First-principles data

Formula, Space group, Case, Method, Remark, Result
ZrTiSe4, P2/m, -, optB86b-vdW, -, exfoliation energy 25.5 meV/Å²
orthorhombic MgZn₃Te₄, Pnma, substitutional antimony impurity at the tellurium site (Sb_Te), "the study of a defect (r2SCAN+rVV10, against HSE06's band edges, with one trapped carrier's self-interaction removed)", -, "defect's formation energy in mid-gap, under the growth that favours it 0.36 eV; peak energy of the acceptor's emission 1.40 eV; defect's classical barrier to capture 1.61 eV"
"Ga₄AsP₃ (1 µm, 1e15 cm⁻³ doping)", -, -, "band-to-band tunnelling in the simulated diode, from HSE06-matched PBE bands", an upper limit, log10 of the tunnelling current at breakdown -20 A/cm²
orthorhombic Hf₂Ti₅Al₁₃, Pmmm, pH: 7, "a Pourbaix diagram (r2SCAN, with tabulated energies of ions and oxides)", -, "driving force to decompose in water at pH 7 and 1.23 V 8.33 eV per atom; share of its atoms other than O and H that dissolve or leave as gas at pH 7 and 1.23 V 0.0 %; volume of the solids with oxygen that it turns into at pH 7 and 1.23 V, over its own 2.6"